[r2SCAN] tetragonal BaO2 (I4/mmm): mean atomic volume = 16.6 Å^3/atom [measured: volume = 16.33 Å³/atom (diffraction)]